DFT results

Calculations on Al4PSb3 (Pmm2) with PBE0 yield a calculated smallest direct gap of 2.067 eV.
With RPBE, we obtain for ScZnInC2 (P-4m2) (remark: doubtful: the gap is so narrow that the bands may be crossed or inverted) a calculated smallest direct gap of 0.253 eV.
Calculations on CsKGe2Br6 (Pm) (uniaxial ε_[100] = -3%, ε⊥ = 0) with r2SCAN meta-GGA yield a calculated smallest direct gap of 3.502 eV.
Calculations on InGaO3 (Cm) with HSE06@PBE yield a calculated smallest direct gap of 3.116 eV. When InGaO3 (β-Ga2O3 type, C2/m) is measured, the band gap is 3.3 eV (approximate).
Calculations on MgZnSnO4 (Imma) (at 3 GPa) with HSE06@PBE yield a calculated smallest direct gap of 3.429 eV.
With DFT (PBE), we obtain for ScCdInO4 (R3m) (under biaxial strain of -1% in the (11-20) plane) a calculated smallest direct gap of 1.227 eV.
Calculations on cesium sodium yttrium chloride (Cs2NaYCl6) (Fm-3m) (at 1 GPa) with HSE06@PBE yield a calculated smallest direct gap of 6.672 eV.
Calculations on cubic potassium hexaiodoplatinate(IV) with TPSS yield a calculated smallest direct gap of 0.593 eV. Experimentally, K2PtI6 (P4/mnc) has a band gap of 1.36 eV (powder).